We ran DFT-LDA on C15 ZrV$_{2}$ and found that its cell volume per atom is 15.5 A^3/atom. Experiment gives it a volume of 17.01 Å³/atom (diffraction). We ran GGA-PBE on CuInHf$_{2}$O$_{6}$ (P4/mmm, no. 123) (remark: doubtful) and found that its average DOS within approximately ±0.2 eV of the Fermi level is 0.216 states/eV per atom. When CdZn5Te6 (C222) is calculated with DFT-LDA, the cell volume per atom is 25.1 A^3/atom. When GaAl$_{2}$Sb$_{3}$ (I$\bar{4}$m2, no. 119) (under uniaxial strain of +1% in the [001] direction) is calculated with GGA-PBE, the cell volume per atom is 30.5 A^3/atom. We ran GGA-PBE on PbVCSn (Pmm2, no. 25) (under 10 GPa) and found that its unit cell dimension a is 3.002 Å, its b is 3.111 Å, its c is 8.132 Å, its D$_{calc}$ is 8.503 g/cm3, its average distance from each atom to its closest neighbor is 2.208 Å and its average nearest-neighbor distance at the 8-coordinate Pb site is 3.081 Å. When ordered Al$_{0.75}$In$_{0.25}$N (I4/mmm, no. 139) (using the Sc$_{3}$InN$_{4}$ cell parameters) is calculated with GGA-PBEsol, the CBM effective mass is 0.14 mₑ. We ran rev-vdW-DF2 on Ge2Bi2Te5 (R3m) and found that its cell volume per atom is 31.8 A^3/atom. We ran GGA-PBE on cubic antiperovskite Fe$_{3}$ZnC (+0.8% biaxial strain parallel to (001)) and found that its D$_{calc}$ is 7.420 g/cm3, its average distance from each atom to its closest neighbor is 2.052 Å, its minimum first-shell coordination distance d$_{min}$ of C is 1.884 Å, its longest C–neighbour distance in the first coordination sphere is 1.907 Å and its out-of-plane strain normal to (001) is -0.452 %. When SrMgO$_{2}$ (P4/mmm, no. 123) is calculated with AM05, the CBM effective mass is 0.27 mₑ. We ran GGA-PBEsol on CoSe (cobalt(II) selenide) (P6$_{3}$/mmc, no. 194) (under uniaxial strain of -3.6% in the [0001] direction) and found that its lowest zone-center optical phonon frequency (negative if imaginary) is 41.82 cm⁻¹. We ran DFT-LDA on EuPb$_{3}$ (Pm$\bar{3}$m, no. 221) (remark: not the ground state) and found that its net magnetization is 1.74 μB/atom. We ran PET-OMat-S (machine-learned potential) on BaLa$_{3}$P$_{3}$S (P$\bar{6}$m2, no. 187) and found that its lowest zone-center optical phonon frequency (negative if imaginary) is 34.76 cm⁻¹. When PbZn$_{4}$S$_{5}$ (R3m, no. 160) is calculated with SevenNet-0 (machine-learned potential), the cell volume per atom is 22.4 A^3/atom. We ran GGA-PBEsol on MnFeCo$_{3}$Ni$_{3}$ (P$\bar{4}$m2, no. 115) (+2.4% biaxial strain parallel to (001)) and found that its out-of-plane strain normal to (001) is -2.851 %. We ran GGA-PBEsol on CoRuNi$_{2}$Ge$_{4}$ (Pm, no. 6) and found that its average nearest-neighbor distance at the 10-coordinate Ru site is 2.621 Å. We ran GGA-PBE on RhCo (P$\bar{6}$m2, no. 187) (biaxially strained by +2% in the (0001) plane, cell otherwise fixed) and found that its net magnetization is 1.31 μB/atom.